With vdW-DF-cx, we obtain for Pt5S2Se8 in P-3m1 a density of states N(E) averaged over approximately EF ± 0.4 eV of 0.240 states/eV per atom.

With r2SCAN meta-GGA, we obtain for zirconium titanate (ZrTiO₄) in P2₁, No. 4 a formation energy from the elements of -3.5 eV atom⁻¹. Experimentally, ZrTiO4 (Pbcn) has a formation enthalpy of -2024.1 kJ/mol (298 K).

With DFT (PBE), we obtain for a substitutional Fe impurity at the Re site in Re₂B in I4/mcm, No. 140 (substitution level 1/16) a density of states N(E) averaged over approximately EF ± 0.4 eV of 0.527 states/eV per atom.

Calculations on the (10-10) surface of Hf2CN in R-3m (4.6 Å film) with DFT-LDA yield an average distance from each atom to its closest neighbor of 2.076 Å, a film thickness (nucleus to nucleus) of 4.617 Å and a shortest interatomic distance d_min of 1.974 Å.

Calculations on the (100) surface of dimanganese antimonide (Mn₂Sb) in P4/nmm, No. 129 (7.7 Å thin film) with DFT (PBEsol) (remark: not the ground state) yield an average distance from each atom to its closest neighbor of 2.599 Å, a film thickness (nucleus to nucleus) of 6.475 Å and a shortest interatomic distance d_min of 2.575 Å.

With PBE+D3(BJ), we obtain for a sheet of Ge2P2Te in P-3m1 (3 layers) an average distance from each atom to its closest neighbor of 2.429 Å, a height difference Δz between the highest and lowest atoms of 27.98 Å and an average spacing between adjacent layers of 10.12 Å.

With r2SCAN meta-GGA, we obtain for the D019 MgCd₃(0001) surface in P6₃/mmc, No. 194 (12.6 Å thin film) (remark: doubtful: it includes the strain energy of another functional's geometry) a surface energy of 0.5 J/m2.

With HSE06 hybrid DFT, we obtain for an atomically thin sheet of 4H-stannic sulfide (4 layers thick) a VBM depth below vacuum of 7.3 eV. In the lab, SnS2 (P-3m1) shows an ionisation energy of 6.44 eV (single crystal, 300 K, slight surface contamination, possible band bending, XPS).

Calculations on a neutral Si vacancy (site 2 of 4) in TiTaSi₄ in Amm2, No. 38 (relative to the pure elements, supercell of 30 atoms) with PET-OMAD-S (machine-learned potential) yield a ΔEf of 0.3 eV.

Calculations on the TiMo₃C₂N₂(112̄0) surface in P3̄m1, No. 164 (7.1 Å thin film) with r2SCAN meta-GGA yield a density of states N(E) averaged over approximately EF ± 0.2 eV of 0.550 states/eV per atom.

With DFT (PBEsol), we obtain for K2NaN9 in C2/m a directionally averaged hole effective mass (harmonic mean) of 2.361 m0, a polycrystalline shear modulus in the Voigt-Reuss-Hill approximation of 4.83 GPa, a Young's modulus E in the Hill approximation of 13.41 GPa, a largest normal-mode wavenumber at the simulation cell's Brillouin-zone center of 2218 cm^-1, an energy relative to the composition-weighted average of NaN₃ and KN₃ in their C2/m forms of 4.805 meV/atom and a Poisson's ratio (Hill) of 0.389.

With DFT (PBEsol), we obtain for a substitutional S impurity at the Sb site (next to 6 Au and 3 Ca) in Ca₃Au₃PSb₂ in P6̄, No. 174 (with 8.33% sulfur) a length of lattice vector a of 7.283 Å, a c-axis lattice parameter of 4.278 Å, an average nearest-neighbor distance at the 9-coordinate dopant site of 2.915 Å and a change in cell volume per atom of -0.400 %.

Calculations on a sheet of InS in P-6m2 (4 layers) with PBE0@PBE yield a computed minimum vertical band gap of 2.375 eV. In experiments on bulk InS (Pnnm), the smallest direct gap is 2.45 eV (single crystal, 290 K, electroreflectance).

With DFT-LDA, we obtain for a (110)-oriented film of GaAlN₂ (around 10 Å thick, {100} surface in the parent cubic setting) a VBM depth below vacuum of 4.8 eV.

Calculations on LiCu₂VS₄ in P4̄2m, No. 111 with BLYP yield a volume per atom of 24 Å3/atom.

Calculations on a neutral Nb interstitial in GaNbC2 in P63mc (32-atom cell, from the pure elements) with PBE+rVV10L (remark: doubtful: it includes the strain energy of another functional's geometry) yield a ΔEf of 0.7 eV.

Calculations on Zr₆FeTe₂ in P6̄2m, No. 189 with r2SCAN meta-GGA yield a computed VBM–CBM gap of 0.0 eV.

Calculations on an atomically thin sheet of Janus SnSSe (4 layers thick) with MACE-MPA-0+D3(BJ) (machine-learned potential) yield an energy of cleavage of 0.4 J/m2.

Calculations on the AuCuIn₈(010) surface in C222, No. 21 (12.2 Å thin film) with PET-OMAD-S (machine-learned potential) yield a surface energy of 0.5 J/m2.

With DFT (PBE), we obtain for the CaFCl(112̄0) surface in P6₃/mmc, No. 194 (9.8 Å thin film) a surface energy of 0.5 J/m2.

With optB88-vdW, we obtain for a sheet of WMoS2Se2 in Cm (1 layer) a computed minimum vertical band gap of 1.556 eV. In experiments on WMoS2Se2 (alloy, P63/mmc), the optical gap is 1.74 eV (nanostructure, UV-Vis absorbance).

Calculations on Ag6GaSn in P-6m2 with PET-OMat-S (machine-learned potential) yield a formation energy from the elements of 0.0 eV atom⁻¹.

Calculations on a neutral Sb vacancy (site 3 of 5) in Ga₆AsSb₅ in P3m1, No. 156 (supercell size: 36 atoms) with DFT-LDA yield an average outward displacement of the defect's nearest neighbors of -0.626 Å and a maximum displacement of a host atom from its unrelaxed position of 0.978 Å.

Calculations on a neutral interstitial Cu atom in low cristobalite (silicon(IV) oxide) (supercell size: 24 atoms) with r2SCAN meta-GGA yield a cell spin magnetic moment of 1 μB and a highest spin magnetic moment among all atomic sites of 0.305 μB.